DFT results

Within RPBE, orthorhombic ordered AlAs0.5Sb0.5 in Ima2 (remark: doubtful: it includes the strain energy of another functional's geometry) is found to have a formation enthalpy of -0.32 eV atom⁻¹.

rhombohedral NbMoAl10 in R-3 was studied in GGA-PBE (remark: doubtful: it includes the strain energy of another functional's geometry), where its formation enthalpy equals -0.24 eV atom⁻¹.

orthorhombic MnWSi2 in Amm2 was studied in GGA-PBEsol, where its formation enthalpy equals -0.13 eV atom⁻¹.

rhombohedral hafnium silicate in R-3m was studied in SevenNet-l3i5 (machine-learned potential), where its formation enthalpy equals -2.49 eV atom⁻¹. Measurements on HfSiO4 (I41/amd) find a formation enthalpy of -2050 kJ/mol (powder, 298 K, drop solution calorimetry).

Within PBE+U, hexagonal Ba3V2IrO9 in P63/mmc is found to have a formation enthalpy of -2.60 eV atom⁻¹.

Within PBE+D3, monoclinic BiSb3SeTe5 in Cm is found to have a formation enthalpy of -0.19 eV atom⁻¹.

MnCu2P in I41/amd was studied in GGA-PBE, where its formation enthalpy equals -0.20 eV atom⁻¹.

Within rev-vdW-DF2, monoclinic TiPdTe2S2 in P2/m (remark: doubtful: it includes the strain energy of another functional's geometry) is found to have a formation enthalpy of -0.60 eV atom⁻¹.

orthorhombic InGaSeTe in Ima2 was studied in PET-OMat-S (machine-learned potential), where its formation enthalpy equals -0.30 eV atom⁻¹.

orthorhombic Ta3Mn2Ga6 in Pmmn was studied in GGA-PBE, where its formation enthalpy equals -0.17 eV atom⁻¹.

Within r2SCAN+rVV10, trigonal Al8Te2Se3S3 in P3m1 (remark: doubtful: it includes the strain energy of another functional's geometry) is found to have a formation enthalpy of -0.76 eV atom⁻¹.

tetragonal Sr2RuTaO6 in P4/mmm was studied in MACE-MPA-0 (machine-learned potential), where its formation enthalpy equals -2.58 eV atom⁻¹.

Within PBE+U, cubic magnesium ferrite in Fd-3m is found to have a formation enthalpy of -2.12 eV atom⁻¹. Experimentally, MgFe2O4 (Fd-3m) has a formation enthalpy of -1427.7 kJ/mol (298 K).

Within vdW-DF, orthorhombic Hf2Ti2TaN5 in Imm2 (remark: doubtful: it includes the strain energy of another functional's geometry) is found to have a formation enthalpy of -1.72 eV atom⁻¹.

orthorhombic TaNb2WO8 in Cmm2 was studied in RPBE (remark: doubtful: it includes the strain energy of another functional's geometry), where its formation enthalpy equals -2.31 eV atom⁻¹.

AlB7P8 in Imm2 was studied in vdW-DF-C09 (remark: doubtful: it includes the strain energy of another functional's geometry), where its formation enthalpy equals 0.23 eV atom⁻¹.

hexagonal AlB5N6 in P-6m2 was studied in PET-OMat-S (machine-learned potential) (remark: doubtful: it includes the strain energy of another functional's geometry), where its formation enthalpy equals -0.77 eV atom⁻¹.

Sc5Ga2N7 in C2/m was studied in PET-OMAD-S (machine-learned potential), where its formation enthalpy equals -1.52 eV atom⁻¹.

hexagonal BaLi9Co2 in P6/mmm was studied in MACE-MPA-0 (machine-learned potential), where its formation enthalpy equals 0.25 eV atom⁻¹.

Within PBEsol+D3(BJ), rhombohedral GaBP2 in R3m is found to have a formation enthalpy of -0.11 eV atom⁻¹.

Within GGA-PBE, ScMn4Al8 in I4/mmm is found to have a formation enthalpy of -0.34 eV atom⁻¹.

monoclinic ordered IrGe0.5Si0.5 in P21 was studied in PET-OMat-S (machine-learned potential), where its formation enthalpy equals -0.35 eV atom⁻¹.

rhombohedral KSbO2 in R-3m was studied in RPBE, where its formation enthalpy equals -1.13 eV atom⁻¹.

Within PET-MAD-S 1.6 (machine-learned potential), Nb2AlN3 in C2/m is found to have a formation enthalpy of -1.20 eV atom⁻¹.

tetragonal SnCdO2 in P4mm was studied in MACE-MPA-0 (machine-learned potential) (remark: doubtful: it includes the strain energy of another functional's geometry), where its formation enthalpy equals -1.11 eV atom⁻¹.

BePb3S3Se in R3m was studied in PET-OMAD-S (machine-learned potential), where its formation enthalpy equals -0.40 eV atom⁻¹.

trigonal TiCo2Cu in P3m1 was studied in PW91 (remark: doubtful: it includes the strain energy of another functional's geometry), where its formation enthalpy equals 0.12 eV atom⁻¹.

cubic ScInO3 in Pm-3m was studied in MACE-MPA-0 (machine-learned potential), where its formation enthalpy equals -2.00 eV atom⁻¹.

tetragonal SrSnTi2O6 in P4/mmm was studied in SevenNet-l3i5 (machine-learned potential), where its formation enthalpy equals -2.66 eV atom⁻¹.

orthorhombic RbCoF4 in Amm2 was studied in PBE+U, where its formation enthalpy equals -2.54 eV atom⁻¹.

hexagonal CaHgOS in P63mc was studied in LDA (remark: doubtful: it includes the strain energy of another functional's geometry), where its formation enthalpy equals -1.62 eV atom⁻¹.

orthorhombic ordered Zr0.25Ti0.75N in Imma was studied in GGA-PBEsol, where its formation enthalpy equals -1.90 eV atom⁻¹.